{"compound": "RhAg4", "space_group": "I4/m", "system": "-1.2% uniaxial strain along [001]", "method": "HSE", "calculated band gap [eV]": 0.00}
{"compound": "Te", "space_group": "P3_121, #152", "method": "HSE", "calculated band gap [eV]": 0.95, "experiment": "band gap 0.33 eV (298 K)"}
{"compound": "3R-MoSSe", "space_group": "R3m, #160", "system": "6 GPa", "method": "HSE06+D3(BJ)", "calculated band gap [eV]": 0.80, "experiment": "MoSSe (P3m1): optical gap 1.78 eV (film, 1 layer, 0 K, photoluminescence of the neutral exciton)"}
{"compound": "LiB", "space_group": "P6_3/mmc, #194", "system": "in the IrB lattice", "method": "SOGGA", "calculated band gap [eV]": 0.00}
{"compound": "SrCoF6", "space_group": "R-3m, #166", "system": "+1.5% [1-100] uniaxial strain", "method": "HSE", "remark": "doubtful: a missing or small moment may come from starting with too little spin, or none", "calculated band gap [eV]": 3.08}
{"compound": "half-Heusler HfPtGe", "space_group": "F-43m", "method": "HSE", "calculated band gap [eV]": 1.51}
{"compound": "K2MgH3F", "space_group": "Immm, #71", "system": "ε_biax = +2% in the (001) plane", "method": "HSE", "calculated band gap [eV]": 4.63}
{"compound": "Zn4TeSe3", "space_group": "Pm-3m, #221", "method": "HSE", "calculated band gap [eV]": 0.00}
{"compound": "Ba2Mg2SeS3", "space_group": "Pmm2, #25", "system": "+2% [001] uniaxial strain", "method": "HSE", "calculated band gap [eV]": 3.01}
{"compound": "AlGaN2", "space_group": "Cm, #8", "method": "r²SCAN", "calculated band gap [eV]": 3.47}
{"compound": "CaMgAu2Si", "space_group": "I-4m2", "method": "HSE", "calculated band gap [eV]": 0.00}
{"compound": "Ni2PbO4", "space_group": "Fd-3m", "method": "HISS", "remark": "doubtful", "calculated band gap [eV]": 1.82}
{"compound": "BeAg2GeS4", "space_group": "I-42m, #121", "method": "MS1", "calculated band gap [eV]": 1.13}
{"compound": "Cu2MnGeS4", "space_group": "I-4, #82", "method": "HSE", "calculated band gap [eV]": 2.13, "experiment": "Cu2MnGeS4 (Pmn21): band gap 2.21 eV"}
{"compound": "ScBa2TaO6", "space_group": "Amm2, #38", "system": "in the ScPb2TaO6 lattice", "method": "HSE", "calculated band gap [eV]": 2.93, "experiment": "unstrained ScBa2TaO6 (Fm-3m): band gap 4.66 eV (powder, diffuse reflectance)"}
{"compound": "TiV2Mn", "space_group": "Immm, #71", "method": "HSEsol", "calculated band gap [eV]": 0.00}